DFT results

Task: estimate the PBE0 result for orthorhombic KLaO6Zr2 (Amm2).
Answer: calculated E_gap 5.56 eV

Q: What does PBEsol give for monoclinic Co2NiPd (P2_1/m)?
A: The V/N is 11.6 Å³ per atom.

Task: estimate the rSCAN result for orthorhombic Ba2O6TiZr (Amm2) (remark: doubtful: it includes the strain energy of another functional's geometry).
Answer: heat of formation -3.51 eV/atom

Task: estimate the PW91 result for rock-salt InSb (Fm-3m) (+1% uniaxial strain along [111]) (remark: doubtful: the k-mesh, or the interpolation on it, may be too coarse).
Answer: DOS near EF (about ±0.2 eV) 0.618 states/eV per atom and average band velocity magnitude at EF 9.941 10⁵ m/s

Task: estimate the PET-OMat-S (machine-learned potential) result for orthorhombic Ga2In3Pt3 (Pmm2).
Answer: wavenumber of the lowest-lying optical phonon at the Brillouin zone centre (negative if imaginary) -46.83 cm-1

Q: What does PBEsol give for trigonal Mo2N4TaW (P3m1) (uniaxially strained by -0.5% along [0001])?
A: The lattice constant a is 2.849 angstrom, the c is 11.40 angstrom, the mass density is 12.70 g/cm3, the mean nearest-neighbor separation is 2.150 angstrom, the minimum distance from N to its nearest neighbors is 2.124 angstrom and the longest N–neighbour distance in the first coordination sphere is 2.252 angstrom.

Task: estimate the LDA (VWN) result for tetragonal ordered Hf0.5Zr0.5B (P4/mmm).
Answer: DOS near EF (about ±0.2 eV) 0.577 states/eV per atom and average band velocity magnitude at EF 6.385 10⁵ m/s

Task: estimate the PBE0@PBE result for LaBi2O4Cl (P4/mmm) (+2.25% shear strain between [110] and [001]).
Answer: calculated E_gap 2.93 eV
Measurements on unstrained LaBi2O4Cl (P21/c) find a band gap of 2.79 eV (powder, optical absorption edge).

Task: estimate the HSE06@PBE result for tetragonal H8InN4Rb (P4/n).
Answer: calculated E_gap 3.81 eV

Q: What does LDA give for tetragonal Bi6In5Tl (P-4m2)?
A: The heat of formation is 0.00 eV/atom.

Task: estimate the r2SCAN result for monoclinic PdSi4Ti3 (Pm) ((001) biaxial strain, ε = -1%).
Answer: lattice constant a 4.890 angstrom, b lattice parameter 3.632 angstrom, c 6.655 angstrom, mass density 5.091 g/cm3, mean nearest-neighbor separation 2.448 angstrom and minimum distance from Pd to its nearest neighbors 2.441 angstrom

Q: What does PBE+D3(BJ) give for trigonal Ge3S4Se2 (P-3m1)?
A: The DOS near EF (about ±0.2 eV) is 0.141 states/eV per atom, the Hill shear modulus is 23.04 GPa, the polycrystalline Young's modulus (Hill) is 58.05 GPa, the C11 is 134.6 GPa, the C12 is 47.76 GPa and the C13 is 13.53 GPa.